| Formula | Symmetry | System | lab value | Method | Remark | Result |
|---|---|---|---|---|---|---|
| Sr$_{2}$SnS$_{4}$ | #40 | - | a = 9.977, b = 10.311, c = 7.243 Å (powder X-ray diffraction, on the paper's own axes) | r2SCAN meta-GGA | - | unit-cell edge length a 10.05 Å; unit-cell edge length b 10.44 Å; unit-cell edge length c 7.304 Å |
| ordered GaSe$_{0.625}$S$_{0.375}$ | #8 | - | - | PBE+D3(BJ) | - | unit-cell edge length a 32.04 Å; unit-cell edge length b 3.717 Å; unit-cell edge length c 6.429 Å |
| cubic BaZrO3 | Pm-3m | - | a = 4.19 Å | DFT (PBE) | - | unit-cell edge length a 4.228 Å |
| ordered Si$_{0.5}$Ge$_{0.5}$ | #1 | indium replacing silicon (In$_\text{Si}$) (site 6 of 6), sublattice concentration 1/24 | - | r2SCAN meta-GGA | - | unit-cell edge length a 3.939 Å; unit-cell edge length b 6.822 Å; unit-cell edge length c 10.43 Å; average of the 4 shortest interatomic distances from the doping site 2.552 Å; lattice volume change on a per-atom basis 1.210 % |
| Sc2YAl2N5 | R-3m | - | - | DFT (PBEsol) | - | unit-cell edge length a 3.123 Å; unit-cell edge length c 37.80 Å |
| ilmenite-type zinc tin trioxide | #148 | copper replacing zinc (Cu$_\text{Zn}$), 25% Cu-doped | - | DFT (PBE) | - | unit-cell edge length a 5.375 Å; unit-cell edge length c 14.26 Å; average of the 3 shortest interatomic distances from the doping site 2.068 Å; lattice volume change on a per-atom basis -0.324 % |
| B2 AuMg | #221 | - | a = 3.266 Å (CsCl type (B2)) | DFT (PBEsol) | - | unit-cell edge length a 3.257 Å; density 10.64 g cm⁻³; nearest-neighbor distance averaged over all atoms 2.820 Å; separation of the closest pair of atoms 2.820 Å |
| rutile nickel difluoride | - | sulfur replacing fluorine (S$_\text{F}$), biaxial ε$_{∥}$ = -0.8% on (001), doping level 1/16 | - | DFT (PBEsol) | - | unit-cell edge length a 4.597 Å; unit-cell edge length c 3.115 Å; average of the 3 shortest interatomic distances from the doping site 2.094 Å; lattice volume change on a per-atom basis 1.734 % |
| GeSiC2 | Amm2 | - | - | rev-vdW-DF2 | - | unit-cell edge length a 6.760 Å; unit-cell edge length b 6.332 Å; unit-cell edge length c 10.97 Å |
| LaRhGe$_{3}$ | #107 | antimony replacing germanium (Sb$_\text{Ge}$) (5-fold site), 16.7% Sb-doped | - | r2SCAN meta-GGA | - | unit-cell edge length a 4.525 Å; unit-cell edge length c 10.18 Å; mean shortest interatomic distance from the doping site 2.554 Å; lattice volume change on a per-atom basis 5.093 % |
| Mg$_{4}$Ni$_{3}$ | #12 | - | - | r2SCAN meta-GGA | - | unit-cell edge length a 9.812 Å; unit-cell edge length b 4.227 Å; unit-cell edge length c 5.898 Å; density 4.088 g cm⁻³; nearest-neighbor distance averaged over all atoms 2.456 Å; β (conventional cell) 114.8 degrees |
| ordered NbAs$_{0.25}$P$_{0.75}$ | #25 | zirconium replacing niobium (Zr$_\text{Nb}$) (site 3 of 4), doped with 6.25% zirconium and biaxially strained by -2% in the (001) plane (tetragonal {001}) | - | DFT (PBEsol) | - | unit-cell edge length a 3.271 Å; unit-cell edge length b 3.290 Å; unit-cell edge length c 11.71 Å; average of the 6 shortest interatomic distances from the doping site 2.587 Å; lattice volume change on a per-atom basis 0.856 % |
| lithium indate | #141 | zinc replacing lithium (Zn$_\text{Li}$), 12.5% Zn-doped | - | DFT (PBE) | - | unit-cell edge length a 4.413 Å; unit-cell edge length c 9.550 Å; average of the 4 shortest interatomic distances from the doping site 2.159 Å; lattice volume change on a per-atom basis 2.073 % |
| YRu$_{3}$Al$_{2}$ | #191 | antimony replacing aluminum (Sb$_\text{Al}$), sublattice concentration 1/12 | - | DFT (PBEsol) | - | unit-cell edge length a 5.443 Å; unit-cell edge length c 3.924 Å; average of the 6 shortest interatomic distances from the doping site 2.572 Å; lattice volume change on a per-atom basis 1.299 % |
| dicobalt carbide | #58 | - | a = 4.371, b = 4.447, c = 2.897 Å (diffraction, on the paper's own axes), density 7.651 g/cm³ (X-ray) | DFT-LDA | - | unit-cell edge length a 4.266 Å; unit-cell edge length b 4.289 Å; unit-cell edge length c 2.828 Å; density 8.335 g cm⁻³; nearest-neighbor distance averaged over all atoms 1.867 Å; separation of the closest pair of atoms 1.867 Å |
| W2Mo2Se7Te | Cm | Bi substituting for Te, 1 in 4 | - | r²SCAN+D3(BJ) | - | unit-cell edge length a 27.21 Å; unit-cell edge length b 3.314 Å; unit-cell edge length c 5.769 Å; average of the 3 shortest interatomic distances from the doping site 2.875 Å; lattice volume change on a per-atom basis 0.212 % |
| ordered Sn$_{0.25}$Si$_{0.25}$Ge$_{0.5}$ | #31 | - | - | DFT (PBEsol) | - | unit-cell edge length a 4.106 Å; unit-cell edge length b 8.237 Å; unit-cell edge length c 5.816 Å; density 4.931 g cm⁻³; nearest-neighbor distance averaged over all atoms 2.449 Å; closest contact distance among atoms other than hydrogen 2.391 Å |
| La$_{2}$Sb | #139 | - | a = 4.626, c = 18.06 Å (powder, 298 K, X-ray diffraction) | r2SCAN meta-GGA | - | unit-cell edge length a 4.654 Å; unit-cell edge length c 18.30 Å |
| SnSi$_{2}$Ge$_{3}$ | #31 | - | - | r2SCAN meta-GGA | - | unit-cell edge length a 4.050 Å; unit-cell edge length b 12.21 Å; unit-cell edge length c 5.704 Å |
| CdZnS2 | P3m1 | I substituting for S (next to 1 Cd and 3 Zn), 25% I | - | DFT (PBEsol) | - | unit-cell edge length a 4.046 Å; unit-cell edge length c 7.142 Å; average of the 4 shortest interatomic distances from the doping site 2.891 Å; lattice volume change on a per-atom basis 15.47 % |
| In$_{2}$Ga | #139 | - | - | DFT (PBEsol) | - | unit-cell edge length a 3.242 Å; unit-cell edge length c 12.99 Å; density 7.284 g cm⁻³; nearest-neighbor distance averaged over all atoms 3.075 Å; separation of the closest pair of atoms 3.075 Å |
| Ag2As2S3Te3 | Cm | - | - | DFT (PBE) | - | unit-cell edge length a 10.92 Å; unit-cell edge length b 8.268 Å; unit-cell edge length c 8.480 Å; density 4.569 g cm⁻³; nearest-neighbor distance averaged over all atoms 2.478 Å; β (conventional cell) 126.7 degrees |
| CrFeAs | P4/nmm | - | - | DFT (PBEsol) | doubtful | unit-cell edge length a 3.577 Å; unit-cell edge length c 5.873 Å; density 8.078 g cm⁻³; nearest-neighbor distance averaged over all atoms 2.385 Å; separation of the closest pair of atoms 2.379 Å |
| cubic diamond (carbon) | - | - | a = 3.567 Å (diamond, 300 K), density 3.513 g/cm³ (diamond, theoretical density) | DFT (PBE) | - | unit-cell edge length a 3.573 Å; density 3.497 g cm⁻³; nearest-neighbor distance averaged over all atoms 1.547 Å; average bond length from C to its 4 closest atoms 1.547 Å |